Sr$_{4}$Pb$_{3}$O$_{10}$ (space group I4/mmm); HSE06; theoretical bandgap 0.74 eV
titanium diselenide (space group C2/m); GFN1-xTB (tight binding); theoretical bandgap 0.32 eV [measured: TiSe2 (1T, normal state (1x1x1), P-3m1): band gap 0.08 eV (300 K, ARPES)]
Ir$_{4}$AgCu (space group Amm2); HISS; theoretical bandgap 0.00 eV
AgAuCl4 (space group C2/m), +4.5% uniaxial strain along [001], other dimensions held; r2SCANh; theoretical bandgap 1.62 eV
Mg$_{3}$PN$_{3}$ (space group P6$_{3}$/mmc), at 3 GPa; HSE06; theoretical bandgap 0.00 eV
C$_{12}$H$_{8}$N$_{2}$O$_{4}$ (space group P$\bar{1}$), at 4 GPa; HSE06+D3; theoretical bandgap 3.33 eV
MgZrTe$_{2}$ (space group P6$_{3}$/mmc), at 0.5 GPa; r2SCANh; theoretical bandgap 0.69 eV
urea (CH$_{4}$N$_{2}$O), at 1 GPa; HSE06+D3; theoretical bandgap 6.78 eV [measured: CH4N2O (P-421m) at ambient pressure: optical gap 6.18 eV (optical data)]
MgCd$_{3}$Se$_{2}$Te$_{2}$ (space group Cmm2); HSE06; theoretical bandgap 1.74 eV
Ni$_{2}$Se (space group Cmcm), uniaxial strain ∥ [001]: +2%, transverse dimensions constant; optB88-vdW; theoretical bandgap 0.00 eV
Y$_{2}$ScGaO$_{6}$ (space group R$\bar{3}$), in the unit cell of Y$_{2}$ScAlO$_{6}$; GW (G0W0@HSE06); theoretical bandgap 6.98 eV
CH$_{7}$P$_{7}$O$_{4}$ (space group Pc); HSE06+D3; theoretical bandgap 1.94 eV
Nb$_{2}$Ru$_{3}$Sn$_{2}$ (space group R3m), [1$\bar{1}$00]–[11$\bar{2}$0] shear strain: +2.25%; HSE06; theoretical bandgap 0.65 eV
K$_{3}$In$_{2}$Br$_{5}$ (space group I4/mmm), -3.6% (100) biaxial strain, out-of-plane dimension fixed; PBEsol; theoretical bandgap 1.14 eV
Cd$_{2}$Al$_{2}$Se$_{3}$Te$_{2}$ (space group P$\bar{3}$m1); r2SCAN0; theoretical bandgap 2.77 eV
Mo$_{3}$Mg (space group Pm$\bar{3}$n), in the unit cell of Mo$_{3}$Zn; r2SCAN; theoretical bandgap 0.00 eV
LiMgFeO$_{3}$ (space group Imm2), [001] axis strained uniaxially by -1.5%; HSE06; theoretical bandgap 3.39 eV
Ge$_{2}$SSe (space group Pmn2$_{1}$), (010) plane strained biaxially by -0.8%; HSE06@PBE; theoretical bandgap 1.28 eV [measured: unstrained Ge2SSe (alloy, Pnma): band gap 1.38 eV (polarised absorption and photoreflectance)]
Ta$_{2}$IrAl$_{3}$ (space group P6$_{3}$/mmc), at 16 GPa; HSE06; theoretical bandgap 0.00 eV
C$_{23}$H$_{25}$NO$_{4}$ (space group P$\bar{1}$), at 2 GPa; HSE06+D3(BJ) (remark: doubtful: the cell isn't fully relaxed); theoretical bandgap 2.61 eV
SrFeHgGa$_{2}$ (space group P4/mmm); rSCAN (remark: not the ground state; doubtful); theoretical bandgap 0.00 eV
C$_{3}$H$_{12}$GaN (space group R3m), at 4 GPa; r2SCAN+D4; theoretical bandgap 5.82 eV
ReWCr10 (space group P-1); HSEsol; theoretical bandgap 0.00 eV
MgVSe$_{2}$ (space group C2/m); HSE06; theoretical bandgap 2.50 eV
FeMg$_{6}$Ge$_{2}$ (space group P$\bar{6}$2m), (11$\bar{2}$0) plane strained biaxially by -3%; HSE03; theoretical bandgap 0.00 eV
Hf$_{4}$TiMo (space group Amm2), at 4 GPa; HSE06; theoretical bandgap 0.00 eV
RhPt$_{8}$ (space group I4/mmm); PBEsol+DMFT; theoretical bandgap 0.00 eV
AlIn$_{2}$N$_{2}$P (space group Imm2); LDA+SOC; theoretical bandgap 0.00 eV
TiWRu$_{3}$Al$_{3}$ (space group Pmm2); r2SCAN; theoretical bandgap 0.00 eV
Sc$_{7}$BiO$_{4}$S$_{8}$ (space group I4mm); HSE06 (remark: doubtful); theoretical bandgap 0.23 eV
InAl2NSb2 (space group P3m1), on the lattice of InAl2NAs2; PBEsol; theoretical bandgap 0.00 eV
Mo$_{2}$TiSe$_{6}$ (space group P$\bar{3}$1m); HSE06; theoretical bandgap 0.00 eV